compound	symmetry	theory	result	experiment
VSe2	P-3m1	LDA	density of states within about 0.4 eV of the Fermi level 0.668 states/eV per atom; largest spin moment on one atom 0.000 μB	-
KAgO	No. 139	r²SCAN	volume 22.0 Å³/atom	volume 22.40 Å³/atom (diffraction)